Simulation summary

With HSE06, we obtain for BiS2 [C2/m] a calculated least direct gap of 1.91 eV and a calculated band gap with spin-orbit coupling of 1.23 eV. Experiment gives it an optical gap of 1.1 eV (at an unstated temperature, by UV-Vis-NIR spectroscopy). Calculations on P4RuSi4 [P1, No. 1] with HSE06 yield a net moment of 0.00 μB per atom. Calculations on Cu8Zn15BeAl8S32 [I-4] with B3LYP yield a density of 3.58 g/cm³ and an energy above competing phases of 5 meV/atom. With derived from HSE06, and from the study of a defect (r2SCAN, against HSE06's band edges), we obtain for Be_Al in Al3InP4 [P-43m, No. 215] a distance of the dopant's acceptor level from the nearer band edge of 0.17 eV.